First-principles data

[r²SCAN] rock-salt germanium(II) selenide: atomic volume = 22.0 Å³ per atom; vs experiment: GeSe (Pnma): volume = 22.57 Å³/atom (diffraction)
[PET-OMAD-S (machine-learned potential)] AlBN2 (#156): atomic volume = 8.2 Å³ per atom
[PET-MAD-S 1.6 (machine-learned potential)] Ga4AlSb5 (#160): atomic volume = 29.0 Å³ per atom
[MACE-MPA-0 (machine-learned potential)] GeO2 (germanium(IV) oxide) (#205): atomic volume = 9.0 Å³ per atom; vs experiment: GeO2 (P42/mnm): volume = 9.20 Å³/atom (diffraction)
[PET-OMAD-S (machine-learned potential)] δ-molybdenum mononitride (#186): atomic volume = 9.8 Å³ per atom; vs experiment: volume = 10.01 Å³/atom (diffraction)
[MACE-MPA-0 (machine-learned potential)] Hf4CN3 (#139): atomic volume = 11.8 Å³ per atom
[DFT-LDA] InGaPAs (#156), uniaxial strain ε = -3% along [0001]: atomic volume = 23.1 Å³ per atom
[r²SCAN] BiSbSeTe2 (Imm2): atomic volume = 31.2 Å³ per atom
[SevenNet-0 (machine-learned potential)] ZrSi2O6 (C222), -2.4% biaxial strain in the (001) plane: atomic volume = 17.3 Å³ per atom
[GGA-PBE] GaP (R-3m): atomic volume = 21.4 Å³ per atom; vs experiment: GaP (F-43m): volume = 20.24 Å³/atom (diffraction)
[r²SCAN] Sn2S3Te (C2): atomic volume = 32.3 Å³ per atom
[GGA-PBEsol] SnSi4Ge5 (#160), -0.5% equibiaxial strain in (10-10): atomic volume = 22.4 Å³ per atom